Calculated properties

When tetragonal ferric arsenate in I41md is calculated with r2SCAN+U, the largest altermagnetic splitting between spin-up and spin-down bands is 0.69 eV, the average AM spin splitting is 0.140 eV and the E(lowest non-altermagnetic order) − E(lowest altermagnetic order) is 7.9 meV per magnetic atom.
We ran DFT-PBE on trigonal SrGeTeO6 in P312 and found that its cell volume per atom is 14.0 A^3/atom. In experiments on it, the volume is 13.34 Å³/atom (diffraction).
When monoclinic Ti4NbGaTe2 in C2/m is calculated with DFT-r2SCAN, the enthalpy of formation is -0.54 eV/atom.
When tetragonal SrMnBi2 in I4/mmm is calculated with DFT-PBE, the calculated bandgap is 0.00 eV.